Simulation summary

## eulytine-type Bi₄Ge₃O₁₂
r2SCAN0 results
average volume per atom: 15.3 A^3/atom
measured: volume 15.34 Å³/atom (diffraction)

## rutile MnF2 [P42/mnm]
HSE06 results
remark: the highest polar mode's
TO phonon frequency at Γ: 343 cm^-1